Experimentally, unstrained LaAlO3 (R-3c) has a band gap of 5.6 eV (single crystal, optical measurement). PBE+D3(BJ) predicts that cubic LaAlO3 (space group Pm-3m) (-1.2% biaxial strain in the (111) plane) has a theoretical direct gap Eg,dir of 3.453 eV.

GGA-PBEsol gives a 2D sheet of HfSnS4 an E_vac − E_VBM of 6.52 eV.

PBE+U predicts that LiGdSiO4 (space group Pnma) has an enthalpy of formation of -3.37 eV atom⁻¹.

As measured, unstrained MnSi (B20, P213) has an ordered moment of 0.4 μB (for Mn, approximate, low-temperature helical phase). GGA-PBEsol gives B20 manganese monosilicide (+1% biaxial strain in (001), no Poisson relaxation) a density of electronic states g(E) within roughly 0.2 eV on either side of the Fermi level of 0.669 states/eV per atom, a spin polarisation in the vicinity of the Fermi level of -48.27 % and a maximum local spin moment of 1.037 Bohr magnetons.

GGA-PBEsol predicts that a 2D sheet of germanium carbide has a lattice parameter a of 3.234 Å, an average distance from each atom to its closest neighbor of 1.867 Å, a vertical distance between the top and bottom atoms of 0.000 Å, a shortest Ge nearest-neighbour distance of 1.867 Å and a longest center-to-vertex distance in the Ge coordination polyhedron of 1.867 Å.

SCAN predicts that ordered Ga0.5Al0.5N (space group R-3m) has an average volume per atom of 8.8 Å3/atom.

GGA-PBE gives Ba3Ti2SnO9 (space group Pmm2) (+1.6% axial strain in the [100] direction) a longest center-to-vertex distance in the Sn coordination polyhedron of 2.114 Å and a strain averaged over the two transverse directions of -0.475 %.

r2SCAN+D4 gives a sheet of GaN a conduction band minimum below the vacuum level of 2.76 eV.

CHGNet 0.3.0 (machine-learned potential) gives alpha-MoSi2 (space group I4/mmm) (+2% biaxial strain in the (110) plane) a strain energy of 7.119 meV/atom and an average in-plane stress (tensile positive) of 3.696 GPa.

r²SCAN predicts that AuAgGa2 (space group Fm-3m) (remark: doubtful: it includes the strain energy of another functional's geometry) has an enthalpy of formation of 0.04 eV atom⁻¹.

SevenNet-0 (machine-learned potential) gives ordered ZnGa0.5Al1.5O4 (space group R-3m) an elastic stiffness coefficient c44 of 70.27 GPa, a Poisson's ratio (Hill) of 0.302, a polycrystalline longitudinal sound velocity of 7.764 km s⁻¹, an isotropic aggregate VS of 4.132 km s⁻¹ and an elastic Debye temperature θD of 637.6 K.

r2SCAN+rVV10 gives Si3C2 (space group Imm2) a density of electronic states g(E) within roughly 0.2 eV on either side of the Fermi level of 0.129 states/eV per atom.

GFN1-xTB (tight binding) gives ScGa3O6 (space group Cm) (+3% equibiaxial strain in (001)) an average volume per atom of 10.8 Å3/atom.

LDA gives GeSn2C3 (space group P3m1) (P = 8 GPa) an average volume per atom of 13.3 Å3/atom.

GGA-PBEsol gives cubic PbHfO3 (space group Pm-3m) (started as Pmmm) a structural energy difference relative to the Pm-3m form of 0.00 meV/atom.

When CuH (P63mc) is measured, the volume is 8.36 Å³/atom (diffraction). GGA-PBEsol gives wurtzite copper(I) hydride an average volume per atom of 7.7 Å3/atom.